First-principles data

Crystal, Symmetry, System, Functional, Remark, Result, lab value
CaMo2O4 (calcium molybdenum oxide), "I4_1/amd, No. 141", -, SOGGA11, -, volume 11.6 Å³ per atom, -
Sr-Ag-Zn compound SrAgZn, "Imm2, No. 44", -, r²SCAN, -, density 5.879 g/cm³; mean distance to the nearest neighbour 2.907 Å; lattice constant a 4.742 Å; lattice constant b 7.849 Å; lattice constant c 7.919 Å; mean distance from the Zn site to its 4 nearest neighbours 2.772 Å, -
monoclinic ZrO2, -, -3.6% uniaxial strain along [010], r²SCAN, -, lattice constant a 5.221 Å; lattice constant b 5.038 Å; lattice constant c 5.417 Å; density 5.829 g/cm³; mean distance to the nearest neighbour 2.067 Å; shortest distance from Zr to its first shell of neighbours 2.032 Å, "ZrO2 (P21/c): a = 5.147, b = 5.204, c = 5.313 Å (X-ray powder diffraction, on the paper's own axes); unstrained ZrO2 (α, P21/c): density 5.68 g/cm³"
SrMg2H6 (strontium magnesium hydride), "P-31m, No. 162", -0.75% biaxial strain in the (11-20) plane, r²SCAN, -, volume 12.9 Å³ per atom, -
Ge4Se3S, "Cm, No. 8", -, r2SCANh, -, theoretical smallest direct gap 1.877 eV, -
MoN, P63/mmc, -, DFT-LDA, -, volume 9.7 Å³ per atom, MoN (P63mc): volume 10.01 Å³/atom (diffraction)
In4TeS3, "Pm, No. 6", -, AM05, doubtful: it includes the strain energy of another functional's geometry, energy of mixing from InS and InTe in the Pnnm structure 24.91 meV/atom, -
Cs-Mg-Bi compound CsMg4Bi3, "P4/mmm, No. 123", -, HSE, -, formation energy -0.48 eV per atom, -
Ta2IrPtCu2Al2, "P-4m2, No. 115", on the lattice of Zr2IrPtCu2Al2, TM, -, density of states within about 0.2 eV of the Fermi level 0.415 states/eV per atom, -
TiTeSe2S2, "P-1, No. 2", -, HSE03, -, theoretical smallest direct gap 0.358 eV, -
Ti5S2Se6Te2, P3m1, -, r2SCAN+rVV10, -, bulk modulus 36 GPa, -
MnZn3Te4 (manganese zinc telluride), "P-42m, No. 111", -, PBEsol+SOC, -, net magnetic moment 0.00 μB per atom, -
MgIn2Cl4 (magnesium indium chloride), "C2/m, No. 12", -, DFT-LDA, -, theoretical smallest direct gap 2.565 eV, -
TiNb2Pt, Ama2, -, mBEEF, -, volume 16.4 Å³ per atom, -
Li3TaO4, I-42m, -, r²SCAN, without LO-TO splitting, highest zone-center phonon frequency 839 cm⁻¹, -
Ga5N2P3, "Imm2, No. 44", -, PET-OMAD-S (machine-learned potential), -, volume 16.1 Å³ per atom, -